Simulation summary

r2SCAN meta-GGA run on half-Heusler LuNiSb (F4̄3m) finished: static dielectric constant = 19.7
r²SCAN and HSE06 run on ScRuSbO₆ (P4₂nm) finished: static dielectric constant = 17.8
r²SCAN and HSE06 run on gadolinium pyrosilicate (P2₁/c) finished: static dielectric constant = 13.1
r2SCAN meta-GGA run on pyrite platinum diphosphide finished: static dielectric constant = 20.0
r2SCAN meta-GGA run on tetragonal zircon bismuth vanadate (I4₁/amd) finished: static dielectric constant = 50.8; vs experiment: BiVO4 (C2/c): static permittivity 68 (polycrystal, microwave measurement at 5 GHz)
r²SCAN+U and PBEsol+U run on Bi2NiMnO6 (C2/c) finished: static dielectric constant = 48.0
r²SCAN+U and HSE06 run on CoTi₂O₂(PO₄)₂ (P2₁/c) finished: static dielectric constant = 11.6
r²SCAN+U and HSE06 run on MnAl₂WO₈ (Cmmm) finished: static dielectric constant = 28.6
r2SCAN meta-GGA run on Ba₂Ag₂SeSF₂ (P4mm) finished: static dielectric constant = 14.9
r2SCAN meta-GGA run on half-Heusler YPdSb finished: static dielectric constant = 18.0
r2SCAN meta-GGA run on Ag₂BiO₃ (Pnn2) finished: static dielectric constant = 21.2
r²SCAN and r²SCAN+rVV10 run on Pb₂HgO₂Cl₂ (C2/m) finished: static dielectric constant = 28.0
r²SCAN+U and HSE06 run on Ca₂CoSbO₆ (P2₁/c) finished: static dielectric constant = 19.9
r2SCAN meta-GGA run on silver oxalate (P2₁/c) finished: static dielectric constant = 7.7
r2SCAN meta-GGA run on ScSbO₄ (Cmmm) finished: static dielectric constant = 13.5
r2SCAN meta-GGA run on BaLaGa₃O₇ (Cmm2) finished: static dielectric constant = 11.7
r2SCAN meta-GGA run on Ca₂VO₄Cl (Pbcm) finished: static dielectric constant = 9.8
r²SCAN+U and HSE06 run on Ca₃Co(SeO₃)₄ (I4₁/a) finished: static dielectric constant = 7.7
r2SCAN meta-GGA run on normal spinel magnesium orthostannate finished: static dielectric constant = 9.2; vs experiment: Mg2SnO4 (alloy, Fd-3m): static permittivity 7.6 (microwave cavity)
r²SCAN and HSE06 run on BaAlRuO₆ (P312) finished: static dielectric constant = 14.5
r²SCAN+U and HSE06 run on Rb₅Fe₃O₆ (I4̄2d) finished: static dielectric constant = 10.6
r2SCAN meta-GGA run on cubic sodium thioantimonate finished: static dielectric constant = 14.6
r²SCAN and r²SCAN+rVV10 run on rock salt cesium chloride finished: static dielectric constant = 5.0; vs experiment: CsCl (phase not stated): static permittivity 7.2 (single crystal, low frequency)
r2SCAN meta-GGA run on SrAgInF6 (P42nm) (remark: has imaginary modes) finished: static dielectric constant = 7.7